First-principles data

| compound | symmetry | case | experimental value | functional | E_f [eV/atom] |
|---|---|---|---|---|---|
| cubic BIr6Sc2 | Fm-3m, No. 225 | - | - | r2SCAN meta-GGA | -0.82 |
| cubic Mn3NaO4 | Pm-3m, No. 221 | - | - | r2SCAN meta-GGA | -1.86 |
| rhombohedral Al2CsF7 | R-3m, No. 166 | - | - | GGA-PBE | -3.31 |
| cubic NbO6Ra2W | Fm-3m, No. 225 | - | - | r2SCAN+U | -2.87 |
| tetragonal Pt2RhY | P4/mmm, No. 123 | - | - | r2SCAN meta-GGA | -0.89 |
| monoclinic Cl2InO2Tl | P2/c, No. 13 | - | - | r2SCAN+rVV10 | -1.30 |
| orthorhombic Cl3NaV | Cmcm, No. 63 | - | - | r2SCAN+U+rVV10 | -1.68 |
| BaSrTiGeO6 | F-43m | - | - | r2SCAN meta-GGA | -2.92 |
| orthorhombic Ba2Bi4Cd3 | Cmce, No. 64 | - | - | r2SCAN+rVV10 | -0.60 |
| tetragonal Ir2SiZr2 | I4/mmm, No. 139 | spin-restricted | - | r2SCAN meta-GGA | -0.25 |
| orthorhombic CrLaO3 | Pnma, No. 62 | - | formation enthalpy -1536 kJ/mol, or -3.184 eV/atom (298.15 K, from solid-state cell emf measured at 875-1175 K) | r2SCAN meta-GGA | -3.19 |
| scheelite-type O4PbW | I41/a, No. 88 | - | formation enthalpy -1121 kJ/mol, or -1.936 eV/atom (tetragonal) | HSE06 hybrid DFT | -1.89 |
| trigonal Al2NiS4 | P-3m1, No. 164 | - | - | r2SCAN+rVV10 | -1.03 |
| cubic I6K2Tc | Fm-3m, No. 225 | - | - | r2SCAN meta-GGA | -0.90 |
| orthorhombic BaCuLi3Se3 | Pmma, No. 51 | - | - | r2SCAN+rVV10 | -1.40 |
| hexagonal GdHS | P63/mmc, No. 194 | - | - | r2SCAN meta-GGA | -1.74 |